We ran HSE12 on Al4N2PSb (space group Pm, no. 6) (+1% uniaxial strain parallel to [001]) and found that its density of states within about 0.2 eV of the Fermi level is 0.092 states/eV per atom.
We ran r²SCAN on AlBaZn2 (space group R-3m, no. 166) and found that its resistivity from phonons at 300 K (in the basal plane) is 30.84 μΩ cm, its resistivity from phonons at 300 K (along c) is 92.80 μΩ cm, its electron-phonon coupling constant λ is 0.856 and its electrons' mean free path at 300 K is 4.128 nm.
In experiments on CuInSSe (alloy, I-42d), the band gap is 1.2 eV. We ran r2SCAN+SOC on CuInSSe (space group I2_12_12_1, no. 24) and found that its theoretical smallest direct gap is 0.194 eV.
We ran r2SCAN-L on Au2B (space group Pnnm, no. 58) and found that its volume is 15.9 Å³ per atom.
We ran M06-SX on AcNa2S4Y (space group P2/m, no. 10) (pressurized to 3 GPa) and found that its theoretical smallest direct gap is 3.582 eV.
When SSe3Te2Y4 (space group C2, no. 5) is calculated with r²SCAN, the highest zone-centre vibration of the computed cell is 265.4 cm⁻¹ and the energy of mixing from Y2Se2Te and Y2S2Te in the Immm structure is 4.114 meV/atom.
When Cd5HgS4Te2 (space group P3m1) is calculated with vdW-DF3-opt1, the volume is 27.9 Å³ per atom.
When LiTa2 (space group P2_1/m, no. 11) (pressurized to 20 GPa) is calculated with r2SCAN+SOC, the density of states within about 0.2 eV of the Fermi level is 0.788 states/eV per atom.
When Re2GaC (space group P63/mmc) is calculated with PET-OMat-S (machine-learned potential), the bulk modulus is 232 GPa.
In experiments on BCl (P42/nmc) at ambient pressure, the volume is 22.29 Å³/atom (diffraction). When BCl (space group P42/nmc) (at 1.5 GPa) is calculated with HSE06+D3, the volume is 20.2 Å³ per atom.
When GeSbSe3 (space group R3m, no. 160) (lattice parameters set to GeSbTe3 values) is calculated with rVV10, the mean distance to the nearest neighbour is 2.853 Å and the mean distance from the Se site to its first shell of neighbours is 2.945 Å.
When Ge4Se5Sr (space group Immm, no. 71) is calculated with LDA, the theoretical smallest direct gap is 0.680 eV.
When AuLa3S6 (space group P-1, no. 2) (biaxially strained by -1.2% in the (001) plane) is calculated with HSE06 (remark: without LO-TO splitting), the top optical phonon is 355 cm⁻¹.
We ran rMS-RPBEl on AlBaGe2In (space group P3m1, no. 156) and found that its density of states within about 0.2 eV of the Fermi level is 0.111 states/eV per atom.
We ran PBEsol on BaS3Sr2 (space group Immm, no. 71) and found that its transverse speed of sound in a polycrystal is 2.139 km/s and its elastic Debye temperature is 230.0 K.
We ran LDA on Hg3MgSe4 (space group P-43m, no. 215) and found that its lowest optical phonon at the zone centre (negative if imaginary) is 16.64 cm⁻¹.